Simulation summary

When Cs2NaAgF6 (Fm-3m, cubic) is calculated with PBE+D4, the V/N is 18.2 A^3/atom.
We ran CHGNet 0.3.0 (machine-learned potential) on rutile MoO2 (uniaxial strain ε = +2.4% along [001]) and found that its V/N is 12.3 A^3/atom. Measurements on unstrained MoO2 (P42/mnm) find a volume of 11.02 Å³/atom (diffraction).
When BaSrTi2O6 (Fm-3m, cubic) ((001)-plane biaxial strain: -3%) is calculated with PET-OMAD-S (machine-learned potential), the V/N is 11.7 A^3/atom.
When GdOs2C2 (Fddd, orthorhombic) is calculated with PBE+U, the V/N is 14.1 A^3/atom.
We ran GGA-PBEsol on CdZnSi2O6 (R3, rhombohedral) (uniaxial strain ε = +1% along [1-100]) and found that its V/N is 9.8 A^3/atom.
When WMo2ReS8 (P3m1, trigonal) ((0001)-plane biaxial strain: -2%) is calculated with PBE+D3(BJ), the V/N is 16.7 A^3/atom.
When HfSi2 (Fm-3m, cubic) is calculated with GGA-PBEsol, the V/N is 19.7 A^3/atom. Measurements on HfSi2 (Cmcm) find a volume of 16.23 Å³/atom (diffraction).
When Hf3Co4Ni2Si6 (F222, orthorhombic) ((001)-plane biaxial strain: +0.5%) is calculated with GGA-PBEsol, the V/N is 13.2 A^3/atom.
When HfZr3CN3 (R3m, rhombohedral) (uniaxial strain ε = +0.5% along [1-100]) is calculated with PET-OMat-S (machine-learned potential), the V/N is 12.3 A^3/atom.
We ran LDA on Ni2Al5 (I4/mmm, tetragonal) (uniaxial strain ε = -1.2% along [110]) and found that its V/N is 13.3 A^3/atom.
When PbZrO3 (P4mm, tetragonal) is calculated with SevenNet-0 (machine-learned potential), the V/N is 15.2 A^3/atom. Experiment gives PbZrO3 (Pbam) a volume of 14.27 Å³/atom (100 K, diffraction).
We ran r2SCAN+rVV10 on HfNbO4 (Pmmn) and found that its V/N is 10.7 A^3/atom.
When ZrTiSi2 (Pmn2_1, orthorhombic) (at 7.5 GPa) is calculated with PET-OMat-S (machine-learned potential), the V/N is 15.6 A^3/atom.
We ran GGA-PBE on spinel ZnAl2S4 (uniaxial strain ε = +0.8% along [110]) and found that its V/N is 18.4 A^3/atom. When unstrained ZnAl2S4 (Fd-3m) is measured, the volume is 17.88 Å³/atom (diffraction).
We ran WC on BaSrZr2O6 (Fm-3m, cubic) and found that its V/N is 14.3 A^3/atom.
We ran PET-OMat-S (machine-learned potential) on Ge3C (P2/m, monoclinic) and found that its V/N is 18.1 A^3/atom.
When L10 PdHg is calculated with r²SCAN, the V/N is 17.7 A^3/atom. When it is measured, the volume is 16.91 Å³/atom (diffraction).
When Mg3Ru2 (P4132) is calculated with PET-OMAD-S (machine-learned potential), the V/N is 16.3 A^3/atom. Experimentally, it has a volume of 16.68 Å³/atom (293 K, diffraction).
We ran vdW-DF-C09 on SnZr2CGe2 (P3m1, trigonal) and found that its V/N is 21.5 A^3/atom.
We ran GGA-PBEsol on VPbO4 (Cmmm, orthorhombic) (remark: not the ground state) and found that its V/N is 12.0 A^3/atom.
We ran GGA-PBEsol on Fe2C (Pnnm) and found that its V/N is 9.2 A^3/atom.
When LiFeAs (P4/nmm, tetragonal) (uniaxial strain ε = +1.5% along [001]) is calculated with GGA-PBEsol, the V/N is 14.4 A^3/atom. When unstrained LiFeAs (P4/nmm) is measured, the volume is 14.94 Å³/atom (100 K, diffraction).
We ran GGA-PBE on Ag5CuIn2 (Pmm2) (+2% uniaxial strain along [010]) and found that its V/N is 18.3 A^3/atom.
We ran PBE+U on CaCo2Si2O8 (P1, triclinic) and found that its V/N is 14.4 A^3/atom.